Task: estimate the r2SCAN result for WDyO4 (Cmmm).
Answer: largest atomic spin magnetic moment 4.840 μ_B

Task: estimate the r2SCAN+D3(BJ) result for RuSrTeO6 (P312).
Answer: largest atomic spin magnetic moment 1.297 μ_B

Task: estimate the r2SCAN+rVV10 result for NbFeO4 (F222).
Answer: largest atomic spin magnetic moment 3.939 μ_B

Q: What does PBEsol+U give for MnLiCsTe2 (I-4m2) (-0.8% biaxial strain in the (001) plane) (remark: not the ground state)?
A: The largest atomic spin magnetic moment is 4.530 μ_B.

Task: estimate the SCAN+rVV10 result for Cr2MnSe4 (P-1) (-3% biaxial strain in the (001) plane, other dimensions held).
Answer: largest atomic spin magnetic moment 4.115 μ_B

Q: What does B1WC give for ilmenite NiTiO3 (remark: not the ground state)?
A: The largest atomic spin magnetic moment is 1.653 μ_B.
As measured, it has an ordered moment of 2.25 μB (for Ni).

Q: What does AK13 give for MnBaSO (P21/m) (-1% biaxial strain in the (010) plane)?
A: The largest atomic spin magnetic moment is 4.318 μ_B.

Task: estimate the HISS result for YOsH6 (R-3m) (remark: doubtful: the result may have an error that comes from the set-up or the analysis).
Answer: largest atomic spin magnetic moment 0.463 μ_B